DFT (PBEsol) predicts that Hg substituting for Ag (site 2 of 2) in K2Ag2SiGeO6 in C2 (1 in 6) has a ΔE_sub of 0.8 eV. WC gives substitutional W on the Nb site in rhombohedral KNbO₃ (site fraction 1/7) (remark: doubtful: it includes the strain energy of another functional's geometry) a ΔE_sub of 1.5 eV. WC gives the (110) surface of WMo in P4/mmm (9.0 Å film) (remark: doubtful) an average DOS within approximately ±0.2 eV of the Fermi level of 0.883 states/eV per atom. PBE+D3(BJ) predicts that a neutral Ti vacancy in trigonal HfSe₄Ti in P3̄m1 (24-atom supercell, elemental reference states) has an E_form of 5.8 eV. DFT (PBE) predicts that N substituting for C in Si5C in I-4m2 (1 in 5) has an average DOS within approximately ±0.4 eV of the Fermi level of 0.119 states/eV per atom. DFT (r2SCAN) predicts that the (010) monoclinic HgP₄ surface in P2₁/c (film thickness 15.6 Å) has a VBM depth below vacuum of 5.1 eV. PBE+D3(BJ) predicts that a 2D sheet of monoclinic MoSSe in Cm (1-layer slab) (remark: doubtful) has a VBM depth below vacuum of 5.4 eV. DFT (PBE) predicts that monoclinic AsSSe₂Tl₃ in Cm has a conduction-band effective mass of 0.49 m_0. revPBE predicts that tetragonal Hf₂O₈SnZr in I4̄2m has a conduction-band effective mass of 0.91 m_0. DFT (PBEsol) predicts that substitutional Sb on the Sn site in hexagonal NNaSn in P6₃mc (site fraction 1/8) has a ΔE_sub of 1.0 eV. rev-vdW-DF2 predicts that a 2D sheet of graphite (C) in P6₃/mmc (number of layers: 3) (remark: doubtful) has an energy of cleavage of 0.4 J/m2. In experiments on MnSb (P63/mmc), the ordered moment is 3.3 μB (NiAs type, powder, for Mn, 293 K, magnetic form factor extrapolated to zero scattering vector, neutron diffraction). rev-vdW-DF2 predicts that hexagonal MnSb in P6₃/mmc has an average DOS within approximately ±0.4 eV of the Fermi level of 0.883 states/eV per atom, a degree of spin polarisation around EF of -34.68 % and a max. atomic spin moment ms of 2.795 μB. rev-vdW-DF2 predicts that Sn2BiNbO6 in R3 has a directional harmonic mean hole mass ⟨1/mh*⟩⁻¹ of 0.672 m_0. PET-OMAD-S (machine-learned potential) predicts that cubic Ge₅Si₃ in P4̄3m has a polycrystalline transverse sound velocity of 3.214 km/s and an elastic Debye temperature θD of 381.3 K. HSE06@PBE gives the (110) cubic AgBa₂Sb surface in Fm3̄m (film thickness 11.6 Å) a theoretical lowest direct bandgap of 0.703 eV. optB86b-vdW predicts that a 2D sheet of orthorhombic HfS₈TiZr₂ in Amm2 (number of layers: 2) (remark: doubtful) has a conduction band minimum below the vacuum level of 5.8 eV. HSE06@PBE gives the (112̄0) trigonal LaS₃Y surface in P3m1 (film thickness 9.0 Å) a VBM depth below vacuum of 5.4 eV. As measured, the (110) surface of AlSb (F-43m) has an electron affinity of 3.65 eV (single crystal, (110) face, photoelectric threshold minus gap). DFT (r2SCAN) gives the (110) zinc-blende AlSb surface (film thickness 13.1 Å) a conduction band minimum below the vacuum level of 4.1 eV. r²SCAN+rVV10 gives monoclinic Se₄SnTa in P2/m a formation energy per atom of -0.6 eV per atom. PBEsol+D3(BJ) predicts that the (100) tetragonal BaCuFSb surface in P4/nmm (film thickness 4.5 Å) has an average DOS within approximately ±0.2 eV of the Fermi level of 0.329 states/eV per atom. optB88-vdW gives a sheet of VPBr in P3m1 (1 layer) (remark: doubtful: it includes the strain energy of another functional's geometry) a formation energy per atom of -0.5 eV per atom. As measured, InSb (F-43m) has a volume of 33.98 Å³/atom (diffraction). MACE-MPA-0 (machine-learned potential) predicts that InSb-I has a volume of 36 Å³/atom. Measurements on Cl6Cs2Sn (Fm-3m) find a volume of 30.77 Å³/atom (diffraction). DFT (PBE) gives vacancy-ordered double perovskite Cl₆Cs₂Sn a volume of 35 Å³/atom. MEAM (force field) predicts that the (112̄0) Bh CoPt surface in P6̄m2 (film thickness 5.4 Å) has a surface energy of 2.3 J/m2.